1. lanthanum niobate (LaNbO4) in Cmc2_1, orthorhombic: HSE06 calculated least direct gap 4.61 eV, calculated band gap with spin-orbit coupling 4.41 eV; vs experimental value: LaNbO4 (C2/c): optical gap = 4.35 eV (from a fit that allows for excitons, at an unstated temperature, by diffuse reflectance, on a powder); LaNbO4 (monoclinic fergusonite, C2/c): band gap = 4.35 eV (powder, UV-vis diffuse reflectance)
2. Sb3AsTe6 in R3m, rhombohedral, elements: metals: r2SCAN energy of the cheapest swap of two unlike atoms -0.04 eV
3. (001)-oriented NiRb2O2 surface in I4/mmm, tetragonal: HSE06, as a correction to r2SCAN+U+rVV10 (remark: about 1.0 eV more on a face of like energy) ionisation energy by HSE06 4.32 eV, electron affinity by HSE06 at the most stable face 0.22 eV
4. K2LuCO7P in P2_1/m, monoclinic: r2SCAN density 3.44 g/cm³, energy above competing phases 42 meV/atom, cohesive energy 5.60 eV/atom
5. (10-1)-oriented BiAgCl4 surface in C2/c, monoclinic: r2SCAN ionization energy 7.21 eV
6. PdRu3 in Fm-3m, cubic: r2SCAN magnetic moment 0.62 μB per atom
7. (10-10)-oriented Zn2Ag3Ba surface in P6/mmm, hexagonal: r2SCAN+rVV10 work function 2.67 eV
8. AgZnInTe3 in C2221: HSEsol calculated least direct gap 1.24 eV, density 5.97 g/cm³, energy above competing phases 9 meV/atom
9. MnAgBr4 in P2_1/c, monoclinic: r2SCAN+rVV10 density 5.08 g/cm³, energy above competing phases 29 meV/atom, cohesive energy 2.83 eV/atom
10. monazite-type bismuth phosphate: a learned potential, on slabs that it relaxed and DFT didn't mean surface energy of the equilibrium shape, from slabs that a learned potential relaxed and DFT didn't 0.64 J/m², share of the equilibrium shape on its main form of face, from slabs that a learned potential relaxed and DFT didn't 22 %, flatness of the equilibrium shape, from slabs that a learned potential relaxed and DFT didn't 1.28, elongation of the equilibrium shape, from slabs that a learned potential relaxed and DFT didn't 1.224, sphericity of the equilibrium shape, from slabs that a learned potential relaxed and DFT didn't 0.91
11. (011)-oriented Mn3Mo3B4 surface in Amm2, orthorhombic: r2SCAN surface energy 2.83 J/m²
12. Sr3Al2O6 in R3: r2SCAN formation energy -3.20 eV per atom; vs experimental value: Sr3Al2O6 (Pa-3): formation enthalpy = -3.3303 eV/atom (298 K)
13. Zr8MgY7N16 in P-1, triclinic: r2SCAN formation energy -1.92 eV per atom
14. Ta3Nb2Ge4 in P21/c, (110) surface: r2SCAN work function 4.09 eV
15. Cu2BaTe2 in Pnma, orthorhombic: r2SCAN+rVV10 density 6.81 g/cm³, energy above competing phases 16 meV/atom, cohesive energy 3.97 eV/atom
16. Al5Sb3Te3 in Pmm2, orthorhombic: r2SCAN+rVV10 static permittivity that screens a point charge 10.4
17. ordered SnTe0.25Se0.75 in Pm, monoclinic: HSE06 calculated band gap 0.86 eV
18. Ni15Fe4As in P4/mmm, tetragonal: r2SCAN bulk modulus 207 GPa
19. (100)-oriented AlGa2InO6 surface in P-1, triclinic: r2SCAN ionization energy 6.61 eV
20. Na4AlTiGe2O12P in Cc, monoclinic, Ca_Na defect: the study of a defect in HSE06 (on r2SCAN's structures) defect's deepest level by HSE06, from the nearer band edge 0.99 eV, dopant donor level below the conduction-band bottom, by HSE06 0.99 eV
21. boron nitride (BN) in Fmm2, orthorhombic: DD-r2SCANH excess of the least direct gap over the band gap by DD-r2SCANH 1.31 eV
22. TmPb2SbO6 in R-3, rhombohedral: HSE06 (remark: 4f moments left out) magnetic moment 0.00 μB per atom
23. Zn15Ag2Na2 in R-3m, rhombohedral: r2SCAN volume 15.9 Å³ per atom
24. (010)-oriented TaSc3N4 surface in Cmmm, orthorhombic: r2SCAN+rVV10 surface energy 1.81 J/m²
25. CoNd2BaO5 in Immm, orthorhombic: HSE06 formation energy -2.85 eV per atom
26. (110)-oriented InMoTi2 surface in Fm-3m, cubic: r2SCAN surface energy 1.96 J/m²
27. In2BaP2 in P2_1/m, monoclinic, neutral Va_In defect, in the indium-rich limit: r2SCAN+rVV10 formation energy 2.29 eV
28. ordered Cd0.8Zn0.2S in Cmc2_1, orthorhombic: derived from a search for surface states (r2SCAN) share of the crystal's semilocal gap that the face keeps 100 %
29. stannite Cu2HgGeS4 in I-42m, (001) surface: RPBE (remark: relaxed again to a volume 9% larger than its try's) adsorption energy of H by RPBE 0.90 eV, adsorption energy of OH by RPBE 1.42 eV, adsorption energy of H less that of OH by RPBE -0.52 eV
30. (010)-oriented Mn5Ge surface in Cmmm, orthorhombic: r2SCAN adsorption energy of whole H2O in r2SCAN -0.59 eV
31. Al2Sc4O in I4/mmm, tetragonal: r2SCAN+rVV10 shear modulus 37 GPa, Young's modulus 98 GPa
32. ScBa3Sb3 in R3c, rhombohedral: r2SCAN+rVV10 density 5.50 g/cm³, energy above competing phases 40 meV/atom, cohesive energy 3.98 eV/atom